Computed values

At the PET-OMat-S (machine-learned potential) level, ordered Sn0.5Si0.375Ge0.125 (Cm, monoclinic) shows a volume of 28.4 Å³/atom.
According to PBE+D3(BJ), CaCdCl4 (C2/m, monoclinic) has a volume of 26.2 Å³/atom.
According to PBEsol, BaSrZr2O6 (I-42m, tetragonal) has a volume of 14.2 Å³/atom.
At the PET-MAD-S 1.6+D3(BJ) (machine-learned potential) level, GaIn3N4 (Cm) shows a volume of 14.3 Å³/atom.
At the PET-OMAD-S+D3(BJ) (machine-learned potential) level, Janus SnSSe shows a volume of 22.3 Å³/atom.
When Nb2O5 (C2/c) is measured, the volume is 11.91 Å³/atom (diffraction). According to LDA, Nb2O5 (Pbam, orthorhombic) has a volume of 16.6 Å³/atom.
According to PET-MAD-S 1.6+D3(BJ) (machine-learned potential), ordered Hf0.5Zr0.5Cl4 (P2, monoclinic) has a volume of 27.3 Å³/atom.
At the MACE-MPA-0 (machine-learned potential) level, Al4GeO8 (C2/m) shows a volume of 10.2 Å³/atom.
As measured, NbN (P-6m2) has a volume of 10.44 Å³/atom (diffraction). According to SevenNet-0 (machine-learned potential), WC-type NbN (P-6m2, hexagonal) has a volume of 11.1 Å³/atom.
According to PET-OMAD-S (machine-learned potential), Ga2B4N3P3 (Cm, monoclinic) has a volume of 13.5 Å³/atom.
According to r2SCAN, Ru3RhAl4 (Im-3m, cubic) has a volume of 13.2 Å³/atom.
According to EAM (force field), AuCu2 (P-3m1, trigonal) has a volume of 13.2 Å³/atom.
At the PBE level, NaLiTaNbO6 (C2, monoclinic) shows a volume of 13.4 Å³/atom.
When SiC (P63mc) is measured, the volume is 10.34 Å³/atom (diffraction). According to GFN1-xTB (tight binding), 2H-SiC has a volume of 11.3 Å³/atom.
Experimentally, Ga2S3 (Cc) has a volume of 21.34 Å³/atom (294 K, diffraction). According to MACE-MPA-0 (machine-learned potential), alpha′-Ga2S3 (Cc, monoclinic) has a volume of 23.0 Å³/atom.
When TaNi3 (Pmmn) is measured, the volume is 12.34 Å³/atom (diffraction). According to SevenNet-0 (machine-learned potential), TaNi3 (Pmmn, orthorhombic) has a volume of 12.3 Å³/atom.